1. Cu4Al3 in R3m: HISS calculated energy band gap 0.00 eV [expt.: Cu4Al3 (monoclinic): band gap = 0 eV (metallic, no gap)]
2. HfZrSi2C4 in P3m1: WC calculated energy band gap 0.80 eV
3. NiPdTl12 in I4/mmm: DFT-HSE06 calculated energy band gap 0.00 eV
4. UCuSb2(1 0 0) in P4/nmm, 8.6 Å film: DFT (LDA) calculated energy band gap 0.00 eV
5. Sc2InN3 in Pmmn: r2SCAN+D3(BJ)+SOC calculated energy band gap 1.34 eV
6. Nb11Mo in Cmmm: HSE03 calculated energy band gap 0.00 eV
7. PbZnTe2 in P3m1, two-dimensional crystal, 1 layer: HSE06+D3 calculated energy band gap 1.90 eV
8. MoSSe in Pmmn, sheet, 2 layers: r2SCAN+D3(BJ)-ATM calculated energy band gap 1.25 eV [expt.: MoSSe (P3m1): optical gap = 1.68 eV (film, 1 layer, photoluminescence)]
9. KAs2 in C2/m, (110) surface, 13.7 Å film: DFT-HSE06 calculated energy band gap 1.04 eV
10. V4Pd3 in P6/mmm: DFT-HSE06 calculated energy band gap 0.00 eV
11. ZrTi2VN4(11-20) in R-3m, 6.0 Å film: HISS calculated energy band gap 0.00 eV
12. CaZn3Ge2 in C2/m, (001) surface, 13.5 Å film: DFT-r2SCAN calculated energy band gap 0.00 eV
13. CaPdO3 in P6_322: PBEsol+DMFT calculated energy band gap 2.67 eV
14. Ba2SrCl6(1 1 0) in Immm, 8.2 Å film: HISS calculated energy band gap 7.13 eV
15. RhAuIn4 in P4/mmm: HSEsol calculated energy band gap 0.00 eV
16. HfNi2Te3(0 0 1) in C2/m, 14.2 Å film: DFT-PBEsol calculated energy band gap 0.00 eV